Calculated properties

- CaRu₂P₂ (space group Fmmm, No. 69): hybrid DFT (HSE06) mean atomic volume 15.9 Å3/atom
- Mg₅ZnO₆ (space group P-6m2, No. 187), under an applied pressure of 2 GPa: DFT (r2SCAN) mean atomic volume 10.9 Å3/atom
- Ba2SH2 (space group P-3m1): AM05 mean atomic volume 25.4 Å3/atom
- cubic antiperovskite Ba₃SnO: DFT (r2SCAN) mean atomic volume 32.7 Å3/atom; vs experiment: volume 32.34 Å³/atom (diffraction)
- TiFeCuIn (space group F-43m): DFT (r2SCAN) (remark: not the ground state; doubtful) mean atomic volume 15.1 Å3/atom
- Cd₄Zn₂STe₅ (space group P3m1, No. 156): DFT-PBEsol mean atomic volume 30.5 Å3/atom
- NaIrTe₂ (space group P6₃/mmc, No. 194), (0001)-plane biaxial strain: +0.75%: DFT (LDA) mean atomic volume 25.2 Å3/atom
- Pd₇Hg (space group Fm-3m, No. 225): r2SCAN+SOC mean atomic volume 15.5 Å3/atom
- NiPtO₃ (space group R-3, No. 148): CHGNet 0.3.0 (machine-learned potential) mean atomic volume 11.0 Å3/atom
- Pb₃HgSTe₃ (space group R3m, No. 160): PET-OMAD-S (machine-learned potential) mean atomic volume 29.8 Å3/atom
- cubic BAs (space group F-43m): LAK mean atomic volume 14.1 Å3/atom; vs experiment: volume 13.63 Å³/atom (diffraction)
- Ti₃Mo (space group Immm, No. 71): DFT (LDA) mean atomic volume 15.7 Å3/atom
- Mg₄Sc₄CoNi (space group Cmmm, No. 65): MACE-MPA-0 (machine-learned potential) mean atomic volume 20.3 Å3/atom
- aluminum oxide (space group R3m, No. 160), (0001)-plane biaxial strain: +1.5%: WC mean atomic volume 9.4 Å3/atom; vs experiment: unstrained Al2O3 (R-3c): volume 8.50 Å³/atom (diffraction)
- VF5 (space group P4/n), at 6 GPa: rVV10 mean atomic volume 11.1 Å3/atom; vs experiment: VF5 (Pnma) at ambient pressure: volume 14.16 Å³/atom (diffraction)
- KNa2As (space group Fm-3m): DFT-PBEsol mean atomic volume 24.6 Å3/atom
- MgNiO2 (space group Pmmm): DFT-PBEsol mean atomic volume 9.0 Å3/atom
- BiNbO4 (space group C2/c), -1% biaxial strain in the (001) plane: DFT-PBEsol mean atomic volume 12.9 Å3/atom; vs experiment: unstrained BiNbO4 (P-1): volume 13.55 Å³/atom (diffraction)
- Sc₂HfGa (space group P4/mmm, No. 123): HSEsol mean atomic volume 20.6 Å3/atom
- Pb₃MgS₄ (space group Amm2, No. 38): DFT (r2SCAN) mean atomic volume 25.4 Å3/atom
- MgY3C (space group Pm-3m): SCAN+rVV10 mean atomic volume 24.6 Å3/atom
- Ru₂Pt₃ (space group R-3m, No. 166): PET-OMat-S (machine-learned potential) mean atomic volume 14.9 Å3/atom
- silicon disulfide (space group P6₃22, No. 182): DFT-PBEsol mean atomic volume 27.7 Å3/atom; vs experiment: SiS2 (I-42d): volume 21.34 Å³/atom (diffraction)
- nickel germanide (space group P4/nmm, No. 129): mBEEF mean atomic volume 12.7 Å3/atom; vs experiment: NiGe (Pnma): volume 13.40 Å³/atom (diffraction)